DFT results

Within revTPSS, CuAs₂O₄ [P4₂/mbc, #135] is found to have a spin magnetic moment μS on the copper atom of 0.66 μ_B.
As measured, CoSb3 (Im-3) has a formation enthalpy of -16 kcal/mol (single crystal, 298 K). CoSb3 [Im-3] was studied in r2SCAN, where its E_form equals -0.1 eV/atom.
Experimentally, CeRu4Sb12 (Im-3) has an optical gap of 0.05 eV (charge hybridization gap, metallic conduction, low temperature, optical conductivity). CeRu4Sb12 [Im-3] was studied in PBE, where its theoretical band gap Eg equals 0.1 eV.
Experiment gives Tl4Nb2S11 (P-1) a volume of 25.44 Å³/atom (diffraction). Tl₄Nb₂S₁₁ [P1̄, #2] was studied in revPBE (remark: it relaxed far from the starting structure), where its volume equals 34 A^3/atom.
In experiments on K2EuSiSe5 (P21/c), the volume is 28.44 Å³/atom (171 K, diffraction). Within rVV10, K2EuSiSe5 [P21/c] is found to have a volume of 29 A^3/atom.
Measurements on MgO (Fm-3m) find a shear modulus of 131 GPa, a Young's modulus of 305 GPa (ceramic), a Poisson's ratio of 0.182 (periclase, 298 K, isotropic average from single crystal, ultrasonic interferometry), a C11 of 297.08 GPa (single crystal, 298 K) and a C12 of 93 GPa (periclase, single crystal, 298 K, adiabatic). B1 MgO was studied in optB88-vdW, where its polycrystalline shear modulus G equals 126 GPa, its polycrystalline Young's modulus E equals 298 GPa, its isotropic Poisson ratio ν equals 0.182, its single-crystal elastic constant C11 equals 289 GPa, its single-crystal elastic constant C12 equals 90.4 GPa and its single-crystal elastic constant C13 equals 90.4 GPa.
As measured, BaSi2O5 (Pnma) has a static permittivity of 6.7 (polycrystal, 92% dense, Hakki-Coleman resonator). Within LDA, BaSi₂O₅ [Pnma, #62] is found to have a static relative permittivity of 8.
In the lab, Co4Nb2O9 (P-3c1) shows a = 5.169, c = 14.127 Å (powder, 295 K, X-ray diffraction). Co4Nb2O9 [P-3c1] was studied in r²SCAN+D3 (remark: D3 may have made this false), where its cell parameter a equals 5.133 Å and its lattice constant c equals 14.069 Å.
In the lab, ReB2 (P63/mmc) shows a Debye temperature of 738 K (polycrystal, 300 K, from elastic constants, resonant ultrasound spectroscopy). hexagonal ReB₂ was studied in optB86b-vdW, where its speed of sound for longitudinal waves equals 7.49 km/s, its transverse sound velocity equals 4.66 km/s and its characteristic Debye temperature Θ equals 727 K.
Within r2SCAN, wolframite-type InNbO₄ is found to have a single-crystal elastic constant C44 of 70.3 GPa and a single-crystal elastic constant C66 of 60.1 GPa.
In experiments on TiOBr (Pmmn), the band gap is 1.65 eV (bulk). Within HISS, TiOBr [Pmmn, #59] (at the r2SCAN+U+rVV10 geometry) is found to have a theoretical minimum direct band gap of 3.65 eV.
Within PBEsol, A15 Nb₃Sn is found to have a net spin moment of 0.0 μB/atom.
olivine LiMgPO₄ (geometry: r2SCAN-rVV10) was studied in r2SCAN, where its ion-clamped dielectric constant equals 2.59.
Measurements on RbI (Fm-3m) find a bulk modulus of 10.6 GPa (300 K). Within LDA, rock-salt RbI [Fm3̄m, #225] is found to have a compression modulus of 15 GPa.
distorted rutile MoO₂ was studied in B3LYP, where its spin magnetic moment μS on the molybdenum atom equals 0.49 μ_B.
As measured, DyVO4 (I41/amd) has a C11 of 242 GPa and a C12 of 50 GPa (tetragonal I4_1/amd, 298 K, Brillouin scattering). Within r²SCAN0, zircon-type DyVO₄ is found to have a polycrystalline shear modulus G of 57.8 GPa, a polycrystalline Young's modulus E of 154 GPa, an isotropic Poisson ratio ν of 0.331, a single-crystal elastic constant C11 of 277 GPa, a single-crystal elastic constant C12 of 51.7 GPa and a single-crystal elastic constant C13 of 94.5 GPa.
Within PBE0, BaLa₂In₂Se₇ [Pbam, #55] (geometry: r2SCAN-rVV10) is found to have a theoretical minimum direct band gap of 2.16 eV.
When Bi2Mo3O12 (P21/c) is measured, the band gap is 2.88 eV. Bi₂Mo₃O₁₂ [P2₁/c, #14] was studied in optB86b-vdW, where its theoretical band gap Eg equals 2.4 eV.
Within r²SCANh, Zr₂Ga [I4/mcm, #140] is found to have a net spin moment of 0.0 μB/atom.
Within r²SCAN0, Be3Al2Si6O18 [P6/mcc] is found to have an ion-clamped dielectric constant of 2.33.
In the lab, Pr2O3 (P-3m1) shows a = 3.859, c = 6.008 Å (trigonal). Within revTPSS, A-type Pr2O3 [P-3m1] is found to have a cell parameter a of 3.891 Å and a lattice constant c of 6.030 Å.
Experimentally, K2Hg(CN)4 (Fd-3m) has a = 12.8 Å (spinel). K₂Hg(CN)₄ [Fd3̄m, #227] was studied in r2SCAN, where its cell parameter a equals 12.821 Å.
As measured, Er2S3 (P21/m) has a volume of 22.95 Å³/atom (diffraction). δ-Er₂S₃ [P2₁/m, #11] was studied in AM05, where its volume equals 22 A^3/atom.
Measurements on Nb5Ge3 (I4/mcm) find a = 10.148, c = 5.152 Å (α, Mo5Si3 type). Nb₅Ge₃ [I4/mcm, #140] was studied in PBE, where its cell parameter a equals 10.221 Å and its lattice constant c equals 5.165 Å.